First-principles data

1. InGaPAs [R3m], -1.5% uniaxial strain along [11-20]: HSE06@PBE calculated minimum direct band gap 0.752 eV
2. Au2Bi2SnSb [Pmm2]: MACE-MPA-0 (machine-learned potential) (remark: doubtful: it relaxed to a cell whose proportions differ from the given one's by over 8%; without LO-TO splitting) top zone-centre optical mode 128 cm-1
3. La4Mn3FeSi4 [Pmm2], +3% biaxial strain in the (001) plane: LAK electronic density of states near the Fermi level (within about 0.4 eV) 0.755 states/eV per atom, degree of spin polarisation around EF -32.33 %, highest spin moment of any atom 3.352 μ_B
4. Mg2AsI [R3m]: GW (G₀W₀@PBEsol) calculated minimum direct band gap 1.673 eV
5. HfGe2SiO8 [Pmmm], +1% strain applied along the [001] axis: HSE06@PBE calculated E_gap 3.45 eV
6. In2SSe2 [P3m1], under 3 GPa pressure: PBE+D4 mean atomic volume 23.0 Å³ per atom
7. Na3In3P2 [Pmmm], lattice fixed to that of Na3Li3P2: DFT (PBEsol) electronic density of states near the Fermi level (within about 0.2 eV) 0.461 states/eV per atom
8. Zn2SSe [P3m1]: PET-OMAD-S (machine-learned potential) mean atomic volume 20.8 Å³ per atom
9. Na3ScCl6 [P2_1/c], biaxial ε∥ = -1.6%, (001) plane: HSE06 hybrid DFT calculated E_gap 5.68 eV
10. zinc-blende AlP [F-43m], +1.6% biaxial strain in the (110) plane, other dimensions held: PBE0 calculated E_gap 3.08 eV; vs measured: unstrained AlP (F-43m): band gap = 2.5 eV (4 K, excitonic edge of the indirect gap)
11. ordered W0.25Mo0.75S2 [Imm2], biaxial ε∥ = -1.5%, (010) plane: GFN1-xTB (tight binding) (remark: doubtful: it relaxed to a cell whose proportions differ from the given one's by over 8%) calculated minimum direct band gap 1.441 eV
12. YScTa2O8 [C2]: DFT (PBE) shortest bond length from O to its first coordination sphere 1.883 Å, maximum distance from O to its first-shell neighbors 1.974 Å
13. VNbO4 [Cmmm], -4.5% strain applied along the [100] axis: DFT (PBEsol) mean atomic volume 10.5 Å³ per atom
14. ordered In0.5Al0.5As0.25Sb0.75 [R3m]: PET-OMAD-S (machine-learned potential) Voigt–Reuss–Hill shear modulus 22.53 GPa, E_Hill 58.42 GPa, second-order elastic constant C11 79.79 GPa, second-order elastic constant C12 30.98 GPa, second-order elastic constant C13 28.99 GPa, second-order elastic constant C33 93.51 GPa
15. ordered LaRu3Si0.5Ge1.5 [P-6m2], -3.6% (0001) biaxial strain, out-of-plane dimension fixed: DFT (PBE) electronic density of states near the Fermi level (within about 0.4 eV) 0.835 states/eV per atom, average in-plane stress (tensile positive) -14.67 GPa
16. ScGaO3 [R3c]: DFT (PBE) crystal density 4.937 g/cc, mean NN distance 1.975 Å, a 5.217 Å, c-axis length 13.93 Å, mean distance between the gallium site and the 6 closest atoms 2.049 Å
17. ZrTi2FeNi2 [P2_1/m], biaxial ε∥ = -1%, (001) plane: DFT-LDA electronic density of states near the Fermi level (within about 0.4 eV) 0.756 states/eV per atom
18. Ni6AuHg [P-6m2], biaxial ε∥ = +2.25%, (11-20) plane: PET-OMat-S (machine-learned potential) strain energy 9.043 meV/atom, average in-plane stress (tensile positive) 5.216 GPa
19. NaOH [Pbcm], biaxial ε∥ = +0.75%, (010) plane: HSE06@PBE calculated E_gap 5.17 eV
20. ZrSSe [R3m]: PBE+D3(BJ) (remark: doubtful: the gap is so narrow that the bands may be crossed or inverted) calculated E_gap 0.02 eV; vs measured: ZrSSe (alloy, P-3m1): band gap = 1.32 eV (optical absorption)
21. LaLuF6 [P2/m]: DFT (PBE) (remark: doubtful: it includes the strain energy of another functional's geometry) heat of formation -3.98 eV/atom
22. rocksalt AlN: HSE06 hybrid DFT calculated minimum direct band gap 7.203 eV; vs measured: AlN (F-43m): smallest direct gap = 5.93 eV (film, spectroscopic ellipsometry)
23. MoCoAl10 [R-3], -1.5% strain applied along the [1-100] axis: DFT-LDA mean atomic volume 14.4 Å³ per atom
24. LiAlF4 [R-3m]: DFT (PBE) (remark: doubtful) c-axis length 15.94 Å